C40 NbSi2, -1.5% (10-10) biaxial strain by PET-OMat-S (machine-learned potential) → cell volume per atom 14.5 Å³/atom; vs lab value: unstrained NbSi2 (P6222): volume = 14.60 Å³/atom (diffraction)
rhombohedral ordered In0.25Ga0.75N (R3m) by GFN1-xTB (tight binding) → cell volume per atom 13.9 Å³/atom
trigonal TiNiCl6 (P-31m) by r2SCAN+rVV10 → cell volume per atom 23.0 Å³/atom
tetragonal TiAgSi2 (P4/nmm) by OFR2 → cell volume per atom 15.1 Å³/atom
tetragonal CsMnSb (P4/nmm) by SCAN → cell volume per atom 33.9 Å³/atom
monoclinic WAs2 (C2/m), +1.6% (001) biaxial strain by PBEsol → cell volume per atom 17.1 Å³/atom
TiCo2Al (P4/mmm) by MACE-MPA-0 (machine-learned potential) → cell volume per atom 12.5 Å³/atom
monoclinic KZr2PbO6 (C2/c) by MACE-MPA-0 (machine-learned potential) → cell volume per atom 19.0 Å³/atom
ScGeTe4 (Cmc21), at 1.5 GPa by r2SCAN+rVV10 → cell volume per atom 28.4 Å³/atom
Si4Ge3Sn (Amm2), at 2 GPa by r2SCAN → cell volume per atom 22.2 Å³/atom
BaYb2NiO5 (Immm), +0.75% uniaxial strain along [001] by PBEsol (remark: doubtful) → cell volume per atom 12.8 Å³/atom; vs lab value: unstrained BaYb2NiO5 (Immm): volume = 13.11 Å³/atom (diffraction)
hexagonal ordered EuZnSi0.5Ge0.5 (P-6m2) by mBEEF → cell volume per atom 22.4 Å³/atom
Ru2Mn (P-3m1) by MACE-MPA-0 (machine-learned potential) (remark: not the ground state) → cell volume per atom 13.7 Å³/atom
orthorhombic Tl2AgSb (Amm2), 1 GPa by r2SCAN → cell volume per atom 28.3 Å³/atom
monoclinic MgY2Se4 (C2) by PBEsol → cell volume per atom 31.9 Å³/atom
Ca4SbBr5 (C2/m) by PBEsol → cell volume per atom 32.4 Å³/atom
tetragonal ordered CoGa0.8Al0.2 (P4/mmm), [110] axis strained uniaxially by -1.5% by r2SCAN+rVV10 → cell volume per atom 11.3 Å³/atom
monoclinic Ti2NbTe4 (C2/m) by PBEsol → cell volume per atom 23.0 Å³/atom
cubic perovskite SrNbO3 (Pm-3m) by r2SCAN → cell volume per atom 13.2 Å³/atom; vs lab value: SrNbO3 (Pnma): volume = 13.07 Å³/atom (diffraction)
rhombohedral Hf2V2C3N (R-3m) by r2SCAN+SOC → cell volume per atom 10.5 Å³/atom
La4Y2Ge3Se3 (P-1) by PBEsol → cell volume per atom 27.1 Å³/atom
L10 NiPt (P4/mmm), +2.4% biaxial strain in the (100) plane by PBEsol → cell volume per atom 13.2 Å³/atom
tetragonal ordered Cd0.5Mg0.5S0.5Te0.5 (I-4m2), 4 GPa by PET-OMat-S (machine-learned potential) → cell volume per atom 22.4 Å³/atom
monoclinic Cu3Bi3Te5Se (Cm) by PBEsol (remark: doubtful: the cells may differ in a second way, such as a distortion that only some of them made, so their differences needn't come from the stated change) → cell volume per atom 26.5 Å³/atom